compound & symmetry & case & method & remark & result & lab value \\
\hline
BePbSSe & P3m1, #156 & - & PBEsol & - & density 5.709 g/cm³; mean distance to the nearest neighbour 2.324 Å; lattice constant a 3.755 Å; lattice constant c 7.794 Å; mean distance from the Be site to its 4 nearest neighbours 2.234 Å & - \\
Cd$_{2}$Mn$_{3}$O$_{8}$ & C2/m, #12 & - & LDA & - & lattice constant a 10.62 Å; lattice constant b 5.723 Å; lattice constant c 4.861 Å; density 6.165 g/cm³; mean distance to the nearest neighbour 1.904 Å; β of the conventional cell 109.3 ° & a = 10.8, b = 5.8, c = 4.93 Å (powder X-ray diffraction, on the paper's own axes) \\
KNaZn2F6 & Fm-3m & +3% uniaxial strain along [001] & LDA & doubtful & hole mass (harmonic mean over directions) 1.127 m_e & - \\
Ti$_{2}$TaNbSi$_{8}$ & Cm, #8 & +1% uniaxial strain along [001] & revPBE & - & density of states within about 0.4 eV of the Fermi level 0.406 states/eV per atom & - \\
MnCoNi$_{6}$ & P4/mmm, #123 & - & PBEsol & - & volume 11 Å³/atom & - \\
MnPtAgGe & F$\bar{4}$3m, #216 & - & SCAN & - & density of states within about 0.2 eV of the Fermi level 0.322 states/eV per atom; mean Fermi velocity 7.077 10⁵ m/s; spin polarisation near the Fermi level -4.11 %; largest spin moment on one atom 4.093 μB & - \\
K$_{4}$HgAs$_{2}$ & R$\bar{3}$m, #166 & - & PET-MAD-S 1.6 (machine-learned potential) & - & bulk modulus 16 GPa & - \\
purple plague (AuAl$_{2}$) & - & - & LAK & - & volume 18 Å³/atom & volume 18.00 Å³/atom (diffraction) \\
ZrSiO$_{4}$ & P2$_{1}$, #4 & on the lattice of ZrTiO4 & PBEsol & - & mean electron effective mass 1.43 m_e & - \\
Ba$_{3}$TiO$_{5}$ & I4/mcm, #140 & - & HSE06 & - & calculated smallest direct gap 4.046 eV & - \\
CsRbH$_{2}$ & P4/mmm, #123 & - & r2SCAN & - & formation energy -0.2 eV/atom & - \\
8H-ZnS & - & -1% biaxial strain in the (10-10) plane & Stillinger-Weber (force field) & - & energy relative to the unstrained cell 1.294 meV/atom; mean in-plane stress, positive in tension -1.100 GPa & - \\
ZrNb5CN5 & P3m1 & - & PBEsol & - & volume 11 Å³/atom & - \\
TaCrC2 & P-6m2 & - & MACE-MPA-0 (machine-learned potential) & - & formation energy 0.0 eV/atom & - \\
CaHfO$_{2}$F$_{2}$ & R3m, #160 & - & PBEsol & - & calculated band gap 4.5 eV & - \\
indium gallium aluminum oxide InGaAl2O6 & Cm, no. 8 & - & PBEsol & - & calculated band gap 2.1 eV & - \\